Simulation summary

Ga₂B₄N₅P (space group No. 156) (keeping the Al₂B₄N₅P lattice) was studied in r2SCAN+rVV10, where its density of states within about 0.4 eV of the Fermi energy equals 0.168 states/eV per atom.
Cd₃HgTe₄ (space group No. 8) (-1.5% equibiaxial strain in (010)) was studied in PET-OMAD-S (machine-learned potential), where its volume per atom equals 34 A^3/atom.
Within GGA-PBEsol, a sheet of PtZrSSe3 (-1.5% biaxial strain in its plane) is found to have a computed minimum direct band gap of 0.913 eV.
KZnBi (space group No. 129) was studied in WC, where its computed bandgap energy equals 0.0 eV.
AlAs (-0.5% equibiaxial strain in (001)) was studied in GW (G0W0@PBE), where its computed minimum direct band gap equals 2.502 eV. In experiments on unstrained AlAs (F-43m), the smallest direct gap is 3.02 eV (300 K).
TiNbGe₂Si₂ (space group No. 5) (uniaxially strained by -1% along [100]) was studied in GGA-PBE, where its density of states within about 0.2 eV of the Fermi energy equals 0.275 states/eV per atom.
Within GGA-PBE, SrZrO₃ (space group No. 63) is found to have a volume per atom of 14 A^3/atom. In experiments on SrZrO3 (Pnma), the volume is 13.79 Å³/atom (diffraction).
ScNbO₄ (space group No. 115) (external pressure of 8 GPa) was studied in GGA-PBE, where its volume change equals -4.376 %.
Within GGA-PBEsol, SiGe (space group No. 156) (uniaxially strained by +3.6% along [11-20]) is found to have a lowest zone-center optical phonon frequency (negative if imaginary) of 52.55 cm^-1.
Within HSE06@PBE, 19H-SiC (uniaxially strained by +3% along [0001]) is found to have a computed bandgap energy of 2.8 eV. In experiments on unstrained SiC (4H), the band gap is 3.2 eV (approximate value).
NbVMo₂S₈ (space group No. 187) was studied in rVV10, where its volume per atom equals 19 A^3/atom.
A sheet of WTe2 was studied in WC, where its density of states within about 0.2 eV of the Fermi energy equals 0.167 states/eV per atom.
Ca₂CdSb (space group No. 38) (keeping the Ca₂GaSb lattice) was studied in GGA-PBE, where its density of states within about 0.2 eV of the Fermi energy equals 0.273 states/eV per atom and its ⟨vF⟩ equals 4.632 10⁵ m/s.
Pt₂GeSi (space group No. 26) (uniaxially strained by -1.5% along [010]) was studied in GGA-PBE, where its computed bandgap energy equals 0.0 eV.
LiIrIn₂ (space group No. 225) was studied in LDA+SOC, where its density of states within about 0.2 eV of the Fermi energy equals 0.366 states/eV per atom and its ⟨vF⟩ equals 8.419 10⁵ m/s.
Within MACE-MPA-0 (machine-learned potential), MnHfSi (space group No. 63) is found to have a Hill shear modulus of 86.43 GPa, a VRH Young's modulus of 216.0 GPa, a highest Γ-point phonon frequency of the simulation cell of 322.1 cm^-1, a Hill-averaged Poisson ratio of 0.249, a polycrystalline longitudinal elastic wave velocity vl of 5.198 km s⁻¹ and a transverse sound velocity vt of the polycrystalline aggregate of 3.003 km s⁻¹.
Cs₃Bi (space group No. 225) (keeping the Cs₃Sb lattice) was studied in GGA-PBE, where its hole eff. mass (directional harmonic avg.) equals 0.679 m₀.
Within GGA-PBEsol, AgCu4NiSn2 (space group R3m) is found to have a volume per atom of 14 A^3/atom.
Hf₂TiC₃ (space group No. 10) (-3.6% equibiaxial strain in (001)) was studied in GGA-PBEsol, where its volume per atom equals 11 A^3/atom.
TbCdAs (space group P-6m2) was studied in GGA-PBEsol, where its total magnetic moment per atom equals 2.0 μB/atom.
Within GGA-PBEsol, Ta3C2 (space group P63/mmc) is found to have a density of states within about 0.2 eV of the Fermi energy of 0.598 states/eV per atom.
Within EAM (force field), Fe₂PtPd₃Ni₆ (space group No. 25) (remark: without LO-TO splitting) is found to have a highest optical phonon frequency at Γ of 274 cm^-1.
Within PET-MAD-S 1.6 (machine-learned potential), Na₂SiO₃ (space group No. 36) (+2.4% equibiaxial strain in (010)) is found to have a strain energy of 5.243 meV atom⁻¹ and an average in-plane normal stress (+ tensile, − compressive) of 2.668 GPa.
Within GFN1-xTB (tight binding), GaAl₂PAs₂ (space group No. 156) (-2.4% equibiaxial strain in (0001)) is found to have a volume per atom of 21 A^3/atom.